First-principles data

Sr2ZrFeO6 [Fm-3m] was studied in r2SCAN meta-GGA, where its magnetic moment equals 0.40 Bohr magnetons per atom.

CrTiSe2 [P-31m] was studied in DFT (PBEsol) (remark: doubtful), where its magnetic moment equals 0.55 Bohr magnetons per atom.

B20 MnSi was studied in TPSS, where its magnetic moment equals 0.50 Bohr magnetons per atom. As measured, it has a saturation moment per atom of 0.2 μB (cubic B20, single crystal, SQUID magnetometry).

ZrNiO3 [R-3] (biaxially strained by +1.5% in the (10-10) plane) was studied in DFT-LDA, where its magnetic moment equals 0.40 Bohr magnetons per atom.

L12 Fe3Ge (biaxially strained by +0.8% in the (001) plane) was studied in DFT-LDA, where its magnetic moment equals 1.56 Bohr magnetons per atom. Experimentally, unstrained Fe3Ge (cubic, Pm-3m) has a saturation moment per atom of 1.65 μB.

Mn3Cd3S2Se4 [P-3m1] was studied in r2SCAN meta-GGA (remark: not the ground state), where its magnetic moment equals 1.25 Bohr magnetons per atom.

Within DFT-LDA, Al2CuMo [P4/mmm] is found to have a magnetic moment of 0.00 Bohr magnetons per atom.

Within DFT (PBEsol), ScNdSi [I4/mmm] is found to have a magnetic moment of 1.34 Bohr magnetons per atom.

Within OFR2, CoFeB2 [Imm2] (lattice parameters set to FeRuB2 values) is found to have a magnetic moment of 0.30 Bohr magnetons per atom.

Within B1WC, monoclinic WNiO4 (+1.5% biaxial strain in (010), no Poisson relaxation) (remark: not the ground state) is found to have a magnetic moment of 0.33 Bohr magnetons per atom.

AlCoIrTa [R3m] (biaxially strained by -3% in the (110) plane) was studied in r2SCAN meta-GGA, where its magnetic moment equals 0.00 Bohr magnetons per atom.

Within DFT-LDA, beta-TiBr3 (at 1 GPa) is found to have a magnetic moment of 0.00 Bohr magnetons per atom.

Within DFT (PBEsol), NiCuBa2O4 [C2/m] (biaxially strained by -2% in the (001) plane) is found to have a magnetic moment of 0.12 Bohr magnetons per atom.

VS2 [R3m] (-2.4% [1-100] uniaxial strain) was studied in DFT-LDA, where its magnetic moment equals 0.00 Bohr magnetons per atom.

Within r2SCAN+SOC, GaCo2Ru [Fm-3m] is found to have a magnetic moment of 1.21 Bohr magnetons per atom.

Ni4FeMn [Pmmm] was studied in r2SCAN+rVV10, where its magnetic moment equals 1.53 Bohr magnetons per atom.

MnK2I5Br [I4mm] was studied in DFT (PBEsol), where its magnetic moment equals 0.34 Bohr magnetons per atom.

Within AM05, Ba2MnZn2As2O2 [I4/mmm] (+1% biaxial strain in the (001) plane, other dimensions held) is found to have a magnetic moment of 0.54 Bohr magnetons per atom.

Within PBE0, NiNa2Br5 [I4mm] is found to have a magnetic moment of 0.12 Bohr magnetons per atom.

D019 GaFe3 (biaxially strained by -0.8% in the (10-10) plane) was studied in DFT (PBEsol), where its magnetic moment equals 1.55 Bohr magnetons per atom.

Within rVV10, VTe2 [P-6m2] (-1% biaxial strain in the (0001) plane) is found to have a magnetic moment of 0.32 Bohr magnetons per atom.

MnSnAl [P42/mmc] (on the lattice of MnGaAl) was studied in AM05, where its magnetic moment equals 0.41 Bohr magnetons per atom.

VPbO2 [R-3m] was studied in HISS, where its magnetic moment equals 0.49 Bohr magnetons per atom.

Within WC, Mn2Ge [P63/mmc] (biaxially strained by +1% in the (0001) plane) is found to have a magnetic moment of 1.80 Bohr magnetons per atom.